{"formula": "hexagonal lanthanum oxide", "xc": "GW (G0W0 from PBE)", "computed band gap Eg [eV]": 5.2, "measured": "band gap = 6.0 eV"}
{"formula": "CdHgSSe", "sg": "P3m1", "xc": "r2SCAN+rVV10", "cell volume per atom [Å³/atom]": 27}
{"formula": "GaAlN2", "sg": "P3m1", "xc": "DFT-PBEsol", "cell volume per atom [Å³/atom]": 11}
{"formula": "GeSi4C5", "sg": "R3m", "case": "on the lattice of SnSi4C5", "xc": "WC", "mh* (harmonic average over directions) [m_e]": 0.485}
{"formula": "NbRuTe₄", "case": "sheet, on the lattice of TaNbTe4", "xc": "DFT-PBEsol", "E_vac − EF [eV]": 4.4}
{"formula": "InGaP2", "sg": "P3m1", "case": "on the lattice of InGaAs2", "xc": "DFT-PBEsol", "remark": "without LO-TO splitting", "highest-frequency Γ mode without LO–TO splitting [cm-1]": 299, "measured": "unstrained InGaP2 (alloy, F-43m): highest zone-centre phonon = 372 cm⁻¹ (infrared transmission)"}
{"formula": "ordered Ge₀.₁Si₀.₉", "sg": "R3m", "case": "-1.5% biaxial strain in the (0001) plane", "xc": "DFT-PBEsol", "remark": "doubtful: the gap is so narrow that the bands may be inverted", "average electron effective mass [m_e]": 0.26}
{"formula": "CoRuSi₆Ti", "sg": "Imm2", "xc": "DFT-PBEsol", "cell volume per atom [Å³/atom]": 14}